First-principles data

[r²SCAN] ilmenite-type ZnGeO3: formation energy = -1.76 eV per atom
[r²SCAN] trigonal Sc4In2O9 [P-3c1], neutral missing O atom (v_{O}), O-rich growth conditions: formation energy = 5.14 eV
[r2SCAN+U] cubic NaGdCu6O8 [Pm-3]: formation energy = -1.35 eV per atom
[r2SCAN+rVV10] rhombohedral MgIn2Se4 [R-3m]: bulk modulus = 34 GPa
[GGA-PBEsol] monoclinic Ta5VC6 [C2/m]: net magnetic moment = 0.00 μB per atom
[r²SCAN] trigonal Sc2Ti4O9(11-23) [P-3c1]: surface energy = 1.40 J/m²
[r²SCAN] orthorhombic Ba2LaCu2CoO7 [Pmmm]: bulk modulus = 114 GPa
[r²SCAN] Pd8Ge2P [C2/m]: shear modulus = 35 GPa, Young's modulus = 99 GPa
[HSE] monoclinic CuGe2As3 [Cc]: calculated least direct gap = 0.12 eV, calculated band gap with spin-orbit coupling = 0.00 eV
[HSE] tetragonal Ba4OF6 [P4_2/nmc]: calculated least direct gap = 5.03 eV, calculated band gap with spin-orbit coupling = 5.01 eV
[r²SCAN] orthorhombic MnRhBi3 [Cmmm]: density = 10.05 g/cm³, energy above competing phases = 26 meV/atom, cohesive energy = 3.26 eV/atom, states at Fermi level = 0.38 per eV per atom
[r²SCAN] monoclinic Li2MgGeO4 [Pc]: shear modulus = 46 GPa, Young's modulus = 117 GPa
[r²SCAN] tetragonal Fe8Ga [I4/mmm]: mean energy of a set of vacancies = 1.55 eV
[r2SCAN+rVV10] hexagonal YPt2Sn(10-11) [P6_3/mmc]: surface energy = 1.67 J/m²
[HSE] hexagonal GaN: calculated band gap = 3.21 eV [observed: band gap 3.4 eV (bulk)]
[r²SCAN] trigonal BaSnTeO6(0001) [P312] (remark: may be polar): surface energy = 2.01 J/m²
[r²SCAN] Y3Pt2 [R-3], (10-11) surface, slab: large: adsorption energy of O by r2SCAN = -3.57 eV, adsorption energy of CO by r2SCAN = -2.80 eV, adsorption energy of O less that of CO by r2SCAN = -0.771 eV
[r²SCAN] tetragonal ZrMo2Al4 [I4/mmm]: net magnetic moment = 0.00 μB per atom
[r2SCAN+U] triclinic Cu8CoMn7O16 [P-1] (remark: the magnetic order is undecided): net magnetic moment = 0.94 μB per atom
[r2SCAN+rVV10] rhombohedral Ti2V2C3 [R-3m]: formation energy = -0.83 eV per atom
[r²SCAN] triclinic Pd13S2 [P-1]: formation energy = -0.10 eV per atom
[r2SCAN+rVV10] orthorhombic Cd(NO3)(OH)·H2O [Pbca]: volume = 10.1 Å³ per atom [observed: volume 10.44 Å³/atom (diffraction)]
[HSE] tetragonal KPN2 [I-42d]: calculated least direct gap = 5.28 eV
[r2SCAN+rVV10] rhombohedral Ba2Ni2Ga [R-3m]: formation energy = -0.24 eV per atom